First-principles data

Within PBE, a nanosheet of Mo2W2SeS3Te4 is found to have a mixing energy relative to isostructural WMoS2Te2 and WMoSe2Te2 sheets of -1.693 meV atom⁻¹.
W5MoC3Si3 in P31m was studied in PBEsol, where its crystallographic density Dx equals 12.66 g/cm3, its average nearest-neighbor distance equals 2.282 Å, its cell parameter a equals 5.139 Å, its length of lattice vector c equals 6.508 Å, its average distance from Mo to its 3 nearest neighbors equals 2.220 Å and its average distance from W to its 3 nearest neighbors equals 2.204 Å.
Within r2SCAN, BaO2 in Pnma is found to have a cell parameter a of 8.601 Å, a cell length b of 5.367 Å and a length of lattice vector c of 4.331 Å.
Within r2SCAN, the (11-20) AlB2-type Al2Th surface (11.0 Å thick) is found to have an average nearest-neighbor distance of 2.797 Å, a z_max − z_min of the slab's atomic positions of 9.049 Å and a smallest interatomic separation of 2.535 Å.
Within optB88-vdW, a neutral Ir vacancy in IrO2 in P42/mnm (24-atom cell, Ir-rich) (remark: doubtful: it includes the strain energy of another functional's geometry) is found to have a defect formation energy of 3.1 eV.
Within MACE-MPA-0 (machine-learned potential), Al2GaScO6 in R3 is found to have a V/N of 10 Å³ per atom.
the (111) fcc Au surface (9.3 Å thick) was studied in PBE+SOC, where its average DOS within approximately ±0.2 eV of the Fermi level equals 0.318 states/eV per atom.
As measured, undoped BiSbSe2Te (tetradymite solid solution, R-3m) has a band gap of 0.3 eV (77 K, scanning tunneling spectroscopy). An As atom occupying a Te lattice site in BiSbSe2Te in R3m (1 of 7 replaced) was studied in LDA, where its computed width of the largest electronic gap close to EF equals 0.246 eV and its computed energy separation between the highest filled and lowest empty states equals 0.000 eV.
Within r2SCAN, an As atom occupying a Se lattice site in Mg3S2Se in P-3m1 (1 of 4 replaced) (remark: doubtful: the moment doesn't fit the electron count, so bands are partly filled on this k-mesh) is found to have a computed width of the largest electronic gap close to EF of 1.594 eV and a computed energy separation between the highest filled and lowest empty states of 0.000 eV.
Within MACE-MPA-0 (machine-learned potential), a neutral Ti vacancy in TiSiO4 in Pnc2 (relative to the pure elements, supercell of 24 atoms) is found to have a defect formation energy of 13.5 eV.
Within SevenNet-0 (machine-learned potential), NdB4C2 in P4/mmm (remark: doubtful: it relaxed to a cell whose proportions differ from the given one's by over 8%) is found to have a V/N of 10 Å³ per atom.
Within PBE, a film, in (110) orientation, of Fe (ca. 14 Å thick) is found to have a magnetic moment per atom of 2.3 μ_B/atom.
Within PBEsol, a Hg atom occupying an Au lattice site in InAg3Au in R3m (25% Hg doping, +1.5% biaxial strain in the (0001) plane) is found to have an average DOS within approximately ±0.4 eV of the Fermi level of 0.306 states/eV per atom.
Within PBEsol, the (010) In3PAsSb surface in Cm (6.5 Å thick) is found to have a surface energy of 0.6 J/m2.
Within revPBE, LaY2H6F3 in R-3m is found to have an electron effective mass of 0.31 mₑ.
A Sb atom occupying a Te lattice site in 2H-MoTe2 (1 of 16 replaced) was studied in PET-OMat-S (machine-learned potential) (remark: doubtful: it includes the strain energy of another functional's geometry), where its substitution energy equals 0.9 eV.